DFT results

When BaSnS2 (P21/c) is measured, the volume is 28.57 Å³/atom (diffraction). PET-OMAD-S+D3(BJ) (machine-learned potential) gives monoclinic BaSnS$_{2}$ [P2$_{1}$/c, no. 14] a V/N of 26.1 Å³/atom. DFT-PBEsol gives monoclinic HfTi$_{5}$N$_{6}$ [C2/m, no. 12] a DOS near E$_{F}$ (about ±0.4 eV) of 0.396 states/eV per atom. DFT-PBEsol predicts that a P dopant on a S site (P$_{\mathrm{S}}$) in trigonal Zn$_{6}$SSe$_{5}$ [P3m1, no. 156] (1 in 4) has a lattice parameter along the a axis of 3.941 Å, a unit-cell parameter c of 19.48 Å, an average bond length at the dopant site (4 nearest neighbors) of 2.311 Å and a change in cell volume per atom of 0.004 %. DFT-PBEsol predicts that the (11$\bar{2}$0) surface of trigonal copper gallium sulfide (CuGaS$_{2}$) [P3m1, no. 156] (5.6 Å film) has a surface energy σ of 0.37 J m⁻². DFT-PBE gives Cd₃SSeTe(112̄0) surface [P3m1, no. 156] (film thickness 4.3 Å) a valence band maximum below the vacuum level of 5.62 eV. DFT-PBE gives a C dopant on a N site (C$_{\mathrm{N}}$) (next to 6 Al) in orthorhombic Sc$_{4}$Al$_{3}$N$_{7}$ [Immm, no. 71] (14.3% C) a calculated energy separation between the highest filled and lowest empty states of 0.000 eV. PBE+D3(BJ) gives an O dopant on a N site (O$_{\mathrm{N}}$) (site 1 of 2) in monoclinic AsPN$_{2}$F$_{4}$ [Cm, no. 8] (1 in 6) a total spin moment per cell of 1 Bohr magnetons and a highest spin moment of any atom of 0.237 Bohr magnetons. BLYP+D3(BJ) predicts that Na3AgO [Pm-3m] has a V/N of 18.0 Å³/atom.